First-principles data

According to SCAN+rVV10, the copper iron antimonide CuFeSb (P4/nmm, No. 129) has a net magnetic moment of 0.84 μB/atom. When CuFeSb (P4/nmm) is measured, the saturation moment per atom is 0.5667 μB (polycrystal, 2 K, SQUID magnetometry). According to HSE06, intermetallic Mn2AlZn (P4/mmm, No. 123) has a net magnetic moment of 1.98 μB/atom. At the HSE06 level, Ni3Sn-type Mn3Sn shows a net magnetic moment of 3.07 μB/atom. According to WC, the lanthanum palladium manganese germanide LaPdMnGe2 (I-4m2, No. 119) (uud spin arrangement) has a net magnetic moment of 0.24 μB/atom. According to PBEsol, γ′-Co4N (at p = 8 GPa) has a net magnetic moment of 1.21 μB/atom. According to PBE, η-Nb3Ni2Si has a net magnetic moment of 0.00 μB/atom. At the SCAN+rVV10 level, the silver copper iron oxide AgCuFe2O4 (P-6m2, No. 187) shows a net magnetic moment of 1.25 μB/atom. According to PBEsol+SOC, intermetallic Hf4Fe3Rh (P4/mmm, No. 123) has a net magnetic moment of 0.10 μB/atom. According to PBEsol+D3(BJ), C14H8CuN6O2 (P-1, No. 2) (at p = 3 GPa) has a net magnetic moment of 0.03 μB/atom. According to PBEsol, Nb3VO8 (Pmmm) (-2.4% uniaxial strain along [100]) has a net magnetic moment of 0.17 μB/atom. At the PBEsol level, the strontium titanium iron oxide Sr3TiFe2O9 (P4/mmm, No. 123) (under uniaxial strain of -0.8% in the [110] direction) shows a net magnetic moment of 0.44 μB/atom. According to TM, the lanthanum iron oxide LaFe3O4 (Pm-3n, No. 223) has a net magnetic moment of 1.17 μB/atom. According to PBEsol, Zn5CrNi2O8 (P4/mmm) has a net magnetic moment of 0.41 μB/atom. At the r2SCAN level, Mg2VO3 (Immm) (-1% uniaxial strain along [010]) shows a net magnetic moment of 0.00 μB/atom. At the HSE06 level, C4H24Cl2N8NiO8Se4 (P-1, No. 2) shows a net magnetic moment of 0.04 μB/atom. According to PBE0-1/3, Ba1 Mn1 O8 Sb2 (C2/m, No. 12) (uud spin arrangement) has a net magnetic moment of 0.08 μB/atom. At the WC level, the lithium chromium sulfide LiCrS2 (P-3m1, No. 164) (remark: not the ground state) shows a net magnetic moment of 0.75 μB/atom. At the DD-r2SCANH level, CsCrTe2 (R3m) (+1% biaxial strain in the (0001) plane) shows a net magnetic moment of 0.75 μB/atom. According to PBEsol+SOC, L10 NiFe (P4/mmm) (+3.38% shear strain between [001] and [100]) has a net magnetic moment of 1.57 μB/atom. When unstrained NiFe (alloy, Fm-3m) is measured, the saturation moment per atom is 1.64 μB (magnetic induction). According to PBEsol, Mn2Ir5Rh5 (Pmmm) has a net magnetic moment of 0.31 μB/atom. According to HSE06, WC-type VC has a net magnetic moment of 0.45 μB/atom. According to PBEsol, intermetallic Cr5Ir (P4/mmm, No. 123) ((001)-plane biaxial strain: +3%, cell clamped out of plane) (remark: doubtful) has a net magnetic moment of 0.34 μB/atom. According to HSE06, the iron nitride Fe3N8 (R-3m, No. 166) (parallel (FM) spin order) has a net magnetic moment of 0.24 μB/atom. According to mBEEF, PuOs2Sn2 (I4/mmm) has a net magnetic moment of 1.09 μB/atom.